At the GGA-PBEsol level, a (100)-cut slab of TiNbO₄ (thickness ≈ 10 Å, indexed as {110} in the underlying tetragonal cell, S substituted for the outermost O) shows a ⟨d_NN⟩ of 2.002 Å, a distance between the outermost atomic planes of 10.43 Å and a nearest-neighbor distance between a substituted site and the rest of the film of 2.320 Å.

At the HSE06@PBE level, GeSi₅N₈ (I4̄) shows a computed largest eigenvalue gap in the neighborhood of the Fermi level of 5.158 eV and a computed energy separation between the highest filled and lowest empty states of 5.158 eV.

According to PBE+D3(BJ), a 2D slab of TiSSe (P3̄m1) (thickness of 2 layers) has an ionization potential of 6.15 eV.

At the PBE+SOC level, a (001)-cut slab of HfNi (with a thickness of about 10 Å) shows a density of states within about 0.2 eV of the Fermi energy of 0.785 states/eV per atom.

According to r²SCAN, a neutral V(Ga) center in GaAl₃O₆ (R3) (40-atom supercell) has a computed largest eigenvalue gap in the neighborhood of the Fermi level of 4.702 eV and a computed energy separation between the highest filled and lowest empty states of 0.067 eV. In experiments on GaAl3O6 (alloy, R-3c), the band gap is 7.88 eV (film, XPS energy-loss onset).

At the HSE level, a (100)-oriented surface of Ga₃Al₂AsSb₄ (Imm2) (8.6 Å thick film) shows a CBM depth below vacuum of 3.90 eV.

According to GGA-PBE, an In(Sn) center (next to 3 Au and 3 Cu) in Au₃CuSn₄ (P3̄m1) (1 out of 16) has a density of states within about 0.4 eV of the Fermi energy of 0.337 states/eV per atom.

According to DFT-LDA, Si₃Ge (P4̄m2) has an ω_max(Γ) of the simulation cell of 490.6 cm^-1 and a mixing energy relative to Si and Ge in the Fd3̄m structure of 5.207 meV per atom.

According to GGA-PBEsol, LaScBr₄Cl₂ (Pm) has a crystal density of 4.098 g/cm^3, a ⟨d_NN⟩ of 2.780 Å, a lattice parameter a of 7.928 Å, a lattice parameter b of 3.793 Å, a c of 8.476 Å and an angle between the a and c axes of the conventional cell of 114.1 degrees.

At the MACE-MPA-0 (machine-learned potential) level, Hf₃Zr₂TiN₆ (C2/m) (remark: without LO-TO splitting) shows a top zone-centre optical mode of 515 cm^-1.

According to GFN1-xTB (tight binding), a Ta(Nb) center in NbS (P6̄m2) (with 25% tantalum) (remark: doubtful: it relaxed to a cell whose proportions differ from the given one's by over 8%) has a density of states within about 0.4 eV of the Fermi energy of 1.310 states/eV per atom.

According to GGA-PBE, CoNi2Al3 (P-3m1) has a density of states within about 0.4 eV of the Fermi energy of 0.584 states/eV per atom.